Calculated properties

compound; space group; case; lab value; method; result
Li₂C₂O₄ (dilithium oxalate); P2₁/c, monoclinic; -; -; HSE06; computed energy band gap 5.21 eV
MoAl₁₂Sr₇O₂₄Se₂; Cm, monoclinic; -; -; HSE06; computed energy band gap 2.60 eV
Ag2HgSiTe4; I-42m; (101) surface; -; r2SCAN+rVV10; γ_surf 0.36 J/m2
MoZrO₅; C2/c, monoclinic; -; -; HSE06; "computed smallest valence-to-conduction band separation at the same k-point 3.68 eV; D_calc 3.63 g/cm3; ΔE vs. competing phases 80 meV atom⁻¹"
ScMn₂O₅; Cmcm, orthorhombic; -; -; r2SCAN; cell volume per atom 11.4 Å³/atom
Bi₂Ag₂La; Cmcm, orthorhombic; -; -; r2SCAN+rVV10; "D_calc 9.93 g/cm3; ΔE vs. competing phases 32 meV atom⁻¹; atomisation energy per atom 3.66 eV per atom; density of states at the Fermi level 0.26 per eV per atom"
Dy₄Te₃S₄; C2/m, monoclinic; -; -; r2SCAN; cell volume per atom 27.7 Å³/atom
La2Cu3Zn2; Cmcm; -; -; r2SCAN+rVV10; formation enthalpy -0.23 eV per atom
AlPrCaO₄; I4mm, tetragonal; -; -; r2SCAN; formation enthalpy -3.46 eV per atom
La₂BaO₄; Fd-3m, cubic; -; -; a learned potential, on slabs that it relaxed and DFT didn't; "⟨γ⟩_Wulff (MLIP-relaxed slabs, not DFT-relaxed) 1.01 J/m2; Wulff area fraction of the main facet family from slabs relaxed with a machine-learning potential but not with DFT 79 %; flatness of the equilibrium crystal shape from slabs relaxed with a machine-learning potential rather than DFT 1; equilibrium crystal shape (ECS) elongation from MLFF-relaxed slabs without DFT relaxation 1; ECS sphericity from MLFF-relaxed slabs without DFT relaxation 0.96"
ScGaO3; R3c; -; -; r2SCAN; "D_calc 5.10 g/cm3; ΔE vs. competing phases 57 meV atom⁻¹; atomisation energy per atom 5.99 eV per atom"
AgSe2; Pa-3; (100) surface; -; r2SCAN+rVV10; γ_surf 0.40 J/m2
V3GaC2; P63/mmc; -; -; r2SCAN; "elongation of the Wulff shape 1.26; flatness of the minimum-surface-energy crystal shape 1; dominant facet family's share of the equilibrium crystal shape (ECS) area 44 %; weighted surface energy of the Wulff shape 2.25 J/m2; formation energy at a particle size of 5 nm -0.404 eV per atom; ECS sphericity 0.92"
orthorhombic Cu₂BaS₂; -; -; -; r2SCAN+rVV10; "D_calc 5.76 g/cm3; ΔE vs. competing phases -9 meV atom⁻¹; atomisation energy per atom 4.47 eV per atom"
HgTb₆Se₄; C2/m, monoclinic; -; -; r2SCAN+rVV10; cell volume per atom 26.0 Å³/atom
AuMg; Pm-3m, cubic; no spin; -; r2SCAN; formation enthalpy -0.58 eV per atom
CaSiO₃ (monocalcium silicate); Imma, orthorhombic; (110)-oriented surface; -; r2SCAN; γ_surf 1.12 J/m2
Zn₂Au₂K(101) surface; I4/mmm, tetragonal; -; -; r2SCAN+rVV10; γ_surf 0.72 J/m2
ordered Mg₀.₇₅Cd₀.₂₅Te(100) surface; P-43m, cubic; -; -; the study of adsorption in HSE06 (starting from r2SCAN+rVV10's structures); ΔE_ads(CO) at the HSE06 level -0.24 eV
Sc₆Se₂S₃; C2/m, monoclinic; -; -; PBEsol; magnetic moment per atom 0.00 μ_B/atom
ordered Zr₀.₅Ti₀.₅Te₂; P2/m, monoclinic; -; -; r2SCAN+rVV10; "surface energy of the most stable facet and termination 0.19 J/m2; WF of the most easily formed facet in its most stable termination 5.05 eV"
ZrSc₂N₂; Immm, orthorhombic; -; -; HSE06; computed energy band gap 0.00 eV
HgAgSbSe₂; P2₁/m, monoclinic; -; -; r2SCAN+rVV10; formation enthalpy -0.07 eV per atom
Cu₃CsO₂; P-3m1, trigonal; -; volume = 21.65 Å³/atom (diffraction); r2SCAN; cell volume per atom 21.0 Å³/atom
Zr₃Er₄O₁₂; P-1, triclinic; U: 5, valence: 3; -; r2SCAN+U, with Er³⁺ and U = 5 eV; "position of the highest occupied 4f level (r2SCAN+U) -2.3 eV; lowest-lying empty 4f level position calculated with r2SCAN + Hubbard U 5.9 eV"
Fe5Ni3; Cmmm; (221) surface; -; r2SCAN; γ_surf 2.33 J/m2
ScInTe3; R3m; -; -; r2SCAN+rVV10; "elastic shear modulus 17 GPa; Young modulus 42 GPa"
Nb₅Se₂; I4/mmm, tetragonal; -; -; r2SCAN+rVV10; "elongation of the Wulff shape 1; flatness of the minimum-surface-energy crystal shape 5.71; dominant facet family's share of the equilibrium crystal shape (ECS) area 75 %; weighted surface energy of the Wulff shape 0.634 J/m2; formation energy at a particle size of 5 nm -0.378 eV per atom; ECS sphericity 0.59"
Pt₇MgSr₂P₃; I-4m2, tetragonal; -; -; r2SCAN; "elastic shear modulus 57 GPa; Young modulus 152 GPa"
CaMg6Zn2; P-31m; -; -; r2SCAN; cell volume per atom 21.8 Å³/atom
La2CoGaO6; Pmma; -; -; HSE06; computed smallest valence-to-conduction band separation at the same k-point 3.12 eV
Pd₃₂C; Pm-3m, cubic; no spin; -; r2SCAN; "D_calc 11.67 g/cm3; atomisation energy per atom 4.18 eV per atom; density of states at the Fermi level 1.833 per eV per atom"